DFT results

crystal & symmetry & theory & remark & result & lab value \\
\hline
NaSrHfSbO6 & F-43m & HSE06 hybrid DFT & - & theoretical smallest direct band-gap energy E$_g$,dir 5.46 eV & - \\
Tl$_2$ICl & Fm$\bar{3}$m, No. 225 & HSE06 hybrid DFT & - & theoretical smallest direct band-gap energy E$_g$,dir 2.26 eV & - \\
silver indium sulfide & R$\bar{3}$m, No. 166 & HSE06 hybrid DFT & - & theoretical smallest direct band-gap energy E$_g$,dir 0.91 eV & AgInS2 (chalcopyrite, I-42d): band gap 1.9 eV \\
NaSbSe$_2$ & C2/c, No. 15 & HSE06 hybrid DFT & - & theoretical smallest direct band-gap energy E$_g$,dir 0.90 eV & NaSbSe2 (Fm-3m): band gap 1.3 eV (298 K, approximate) \\
Ba$_2$PbZrO$_6$ & R$\bar{3}$, No. 148 & HSE06 hybrid DFT & - & theoretical smallest direct band-gap energy E$_g$,dir 3.82 eV; theoretical E$_g$^SOC 3.76 eV & - \\
KGeBrCl$_2$ & Pnma, No. 62 & HSE06 hybrid DFT & - & theoretical smallest direct band-gap energy E$_g$,dir 4.01 eV & - \\
sodium calcium sulfate & C2/c, No. 15 & HSE06 hybrid DFT & - & theoretical smallest direct band-gap energy E$_g$,dir 7.75 eV & - \\
α-molybdenum trioxide & Pnma, No. 62 & HSE06 hybrid DFT & - & theoretical smallest direct band-gap energy E$_g$,dir 4.27 eV & MoO3 (orthorhombic alpha-MoO3, Pnma): smallest direct gap 3.2 eV (nanostructure, diffuse reflectance spectroscopy) \\
NaZr2S3Cl3 & P31m & HSE06 hybrid DFT & - & theoretical smallest direct band-gap energy E$_g$,dir 3.79 eV & - \\
ZnMoO$_2$Br$_4$ & C2, No. 5 & HSE06 hybrid DFT & - & theoretical smallest direct band-gap energy E$_g$,dir 2.49 eV & - \\
CsNdHgSe$_3$ & Cmcm, No. 63 & HSE06 hybrid DFT & 4f levels left out & theoretical smallest direct band-gap energy E$_g$,dir 2.26 eV & - \\
RbPb$_2$Br$_5$ & I4/mcm, No. 140 & r2SCAN+rVV10 & - & theoretical smallest direct band-gap energy E$_g$,dir 3.48 eV & optical gap 3.51 eV (tetragonal layered, powder, optical absorption spectroscopy) \\